DFT results

ordered Ta₀.₅Nb₀.₅Co₂ (space group P-6m2) | SevenNet-0 (machine-learned potential) | mean atomic volume: 12.8 Å3/atom
ordered CoSn₀.₅Si₀.₅ (space group Imm2), biaxial ε∥ = -1%, (100) plane | DFT-r2SCAN | density of states within about 0.4 eV of the Fermi energy: 0.538 states/eV per atom
AlGa₂PAs₂ (space group P3m1), +1.5% equibiaxial strain in (11-20), other strain components zero | DFT (LDA) | electron effective mass: 0.06 mₑ
CrRb₃Br₆ (space group I4/mmm), P = 8 GPa | MACE-MPA-0 (machine-learned potential) | mean atomic volume: 32.0 Å3/atom
Ga3NSb2 (space group I-4m2) | DFT-PBEsol | density of states within about 0.2 eV of the Fermi energy: 0.323 states/eV per atom
NiFe₄ (space group C2/m), biaxial ε∥ = +1.5%, (100) plane | DFT-PBE | N(EF): 0.781 states/eV per atom | spin polarization P close to the Fermi level: -54.42 % | largest local magnetic moment (spin contribution): 2.608 μB | strain energy Es: 1.972 meV atom⁻¹ | direction-averaged in-plane stress σip (positive for tension): 1.963 GPa
NaLiTa2O6 (space group Fm-3m) | DFT-PBE (remark: doubtful) | directionally averaged hole effective mass (harmonic mean): 1.600 mₑ
In2GaN3 (space group I-4m2) | DFT-HSE06 | calculated band gap: 1.07 eV
NbSSe (space group R3m) | GFN1-xTB (tight binding) | mean atomic volume: 16.4 Å3/atom
ordered W₀.₂₅Mo₀.₇₅N (space group C2/m) | DFT-PBE (remark: without LO-TO splitting) | highest-frequency Γ mode without LO–TO splitting: 608 cm^-1
Cd2MgSe3 (space group I-4m2) | PET-OMAD-S (machine-learned potential) | lowest ω_opt(Γ) (< 0 if imaginary): 39.01 cm^-1
ordered Mg₀.₅Zn₀.₅O (space group P4/mmm), biaxial ε∥ = +0.75%, (001) plane | HSE06@PBE | calculated smallest direct gap: 4.469 eV [measured: Mg0.5Zn0.5O (alloy, P63mc): band gap 4.5 eV (film)]
WTiO4 (space group I-4m2), +2% biaxial strain in the (001) plane | PET-MAD-S 1.6 (machine-learned potential) | strain energy Es: 15.73 meV atom⁻¹ | direction-averaged in-plane stress σip (positive for tension): 10.81 GPa
ordered Ba₀.₅Ca₀.₅HfO₃ (space group Fm-3m) | DFT-PBEsol | theoretical density: 7.534 g/cm^3 | nearest-neighbor distance averaged over all atoms: 2.226 Å | unit-cell parameter a: 8.222 Å | average nearest-neighbor distance at the 6-coordinate Hf site: 2.055 Å
Si4C3Ge (space group Pm), -2% biaxial strain in the (001) plane | PET-MAD-S 1.6 (machine-learned potential) | strain energy Es: 11.88 meV atom⁻¹ | direction-averaged in-plane stress σip (positive for tension): -7.871 GPa
CsCl-type ZrCu | LAK | density of states within about 0.2 eV of the Fermi energy: 1.503 states/eV per atom | avg. Fermi velocity vF: 2.612 10⁵ m/s